First-principles data

formula, symmetry, case, method, remark, result, expt.
Bi4Te3S3, R3m, -, "strained cells' levels (r2SCAN, without spin-orbit coupling)", -, electron deformation potential 4.5 eV, -
SiC, P-3m1, -, DFT (r2SCAN), -, formation energy per atom -0.17 eV/atom, "SiC (F-43m): formation enthalpy -73.1 kJ/mol (give or take 0.033, at 298 K)"
LaSb, P-6m2, -, "Boltzmann transport in two models of scattering (r2SCAN's bands fitted to HSE06's, with spin-orbit coupling)", -, two-signed thermoelectric power at T = 600 K 0.0 μV/K, -
MnNiO2, R-3m, temperature: 300, r2SCAN+U, without scattering by spins, "r2SCAN+U Boltzmann-transport lattice thermal conductivity κl along the highest-κ direction at 300 K 19.80 W/(m K); directionally averaged isotopically pure lattice thermal conductivity κ_lat at 300 K from the Boltzmann transport equation with r²SCAN+U 18.50 W/(m K); lattice thermal conductivity along the a axis at 300 K from the Boltzmann transport equation with r2SCAN+U 17.52 W/(m K); lattice contribution to the thermal conductivity along b at 300 K (Peierls–Boltzmann equation, r2SCAN with a Hubbard U correction) 17.52 W/(m K); lattice thermal conductivity along the c axis at 300 K (BTE, r2SCAN+U) 19.80 W/(m K)", -
GaP2, Cmc2_1, (010) surface plane, DFT (r2SCAN), -, specific surface energy 0.05 J m-2, -
SnAgCu2P7, P-1, -, hybrid DFT (HSE06), -, calculated smallest valence-to-conduction band separation at the same k-point 1.09 eV; mass per unit volume 4.63 g/cm³; energy relative to competing phases 17 meV/atom, -
NaIO3, Pnma, (110) surface, DFT (r2SCAN), -, specific surface energy 0.32 J m-2, -
HoB12, Fm-3m, (100) surface, DFT (r2SCAN), -, specific surface energy 2.73 J m-2, -
CuHgCdInS4, I-4, (102) surface, r2SCAN+rVV10, -, specific surface energy 0.59 J m-2, -
RhLi4H4, I4/m, spin-orbit: if heavy, linear response in r2SCAN, -, λ 0.32, -
Rh2SrO4, P2/c, -, DFT (r2SCAN), -, total magnetic moment per atom 0.00 μ_B/atom, -
AlCu8Ni2, I4/mmm, -, DFT (r2SCAN), -, formation energy per atom -0.11 eV/atom, -
Al2ReMo2Nb3, C2, -, DFT (r2SCAN), -, total magnetic moment per atom 0.00 μ_B/atom, -
MoMgO4, F-43m, -, DD-r2SCANH with spin-orbit coupling, -, Eg^dir − Eg (DD-r2SCANH) 0.22 eV, -
ordered K0.5Na0.5TaO3, Fm-3m, -, DFT (r2SCAN), -, mass per unit volume 6.91 g/cm³; energy relative to competing phases 14 meV/atom; cohesive energy of the solid 6.39 eV/atom, -
Cu7Mn, C2/m, -, "r2SCAN+DMFT at 600 K with a fixed double counting, paramagnetic, with an assumed rate for phonons", -, "ρ_DMFT(600 K) 70 μΩ·cm; S (DMFT, 600 K) 17 μV/K", -
ordered CuGa0.5Al0.5Se2, I-4, -, DFT (r2SCAN), -, mass per unit volume 5.16 g/cm³; energy relative to competing phases 1 meV/atom; cohesive energy of the solid 3.70 eV/atom, -
CoScSb, F-43m, -, DFT (r2SCAN), -, formation energy per atom -0.62 eV/atom, -
AlZn2O2N, Cmc2_1, (100) surface plane, DFT (r2SCAN), -, specific surface energy 0.97 J m-2, -
Sc2CuAsS2, R3m, "carriers: holes, per-atom: 0.1", DFT (r2SCAN), -, "SC transition temperature (r2SCAN, hole-doped, 0.1 h⁺/atom) 0.0 K; anisotropic Tc at a doping of 0.1 holes per atom (r2SCAN) 0.0 K; λ (r2SCAN, 0.1 holes/atom) 0.19; logarithmic average phonon frequency ω_log at 0.1 holes per atom in r2SCAN 18.2 meV", -
Pb6S5, C2/m, -, r2SCAN+rVV10, -, total magnetic moment per atom 0.00 μ_B/atom, -
ThSiO4, I4_1/a, -, hybrid DFT (HSE06), -, calculated smallest valence-to-conduction band separation at the same k-point 6.84 eV, -
MnCsP, P4/nmm, -, r2SCAN+rVV10, -, formation energy per atom -0.68 eV/atom, -
AuCo4Cu3O8, P-6m2, -, r2SCAN+U, -, total magnetic moment per atom 0.00 μ_B/atom, -
ZnKAs, P6_3/mmc, -, hybrid DFT (HSE06), -, mean atomic volume 26.8 A^3/atom, volume 26.43 Å³/atom (diffraction)
InO2H, Pmn2_1, "wavelength: 248, thickness: 2000, diameter: 50, bias: 3, gap: HSE06, bands: semilocal", "a photodiode's simulation (drift-diffusion, with HSE06's gap and AMSET on r2SCAN's bands)", -, photodiode cut-off frequency 9.30 GHz; QE at 248 nm 100 %; bandwidth-efficiency product (BEP) 9.30 GHz; saturation current density J_sat 571.1 A/cm², -
W2Sn3O9, P6_3/m, (21-30) surface plane, DFT (r2SCAN), -, specific surface energy 0.37 J m-2, -
Fe2Cr2As2O9, Pbam, -, r2SCAN+U, -, shear modulus 51 GPa; Young's modulus (Y) 130 GPa, -
AlZn4Cu5, P4/m, -, DFT (r2SCAN), -, mean atomic volume 12.5 A^3/atom, -
CdGeP2 chalcopyrite, -, carriers: holes, hybrid DFT (HSE06), -, smallest principal hole effective mass (HSE06) 0.22 m₀; maximum effective mass of holes over all directions with the HSE06 hybrid functional 0.45 m₀; assured hole density-of-states effective mass (HSE06) 0.34 m₀; HSE06 hole complexity factor 1.0; assured hole Fermi surface complexity factor (HSE06) 1.0; HSE06 minimum direct VB1–VB2 splitting near the VBM 0.14 eV, -
Al2CuSi2As5, C2, (30-1) surface plane, DFT (r2SCAN), -, specific surface energy 0.84 J m-2, -
KCl, P6_3/mmc, -, hybrid DFT (HSE06), -, calculated smallest valence-to-conduction band separation at the same k-point 6.10 eV, KCl (Fm-3m): band gap 8.5 eV